* wurtzite InN (space group P63mc), +1.5% biaxial strain in the (0001) plane, other dimensions held: GGA-PBEsol (remark: without LO-TO splitting) maximum zone-center phonon frequency (no LO-TO splitting) 540 cm⁻¹; vs experiment: InN (F-43m): highest zone-centre phonon = 457 cm⁻¹ (film, Raman scattering)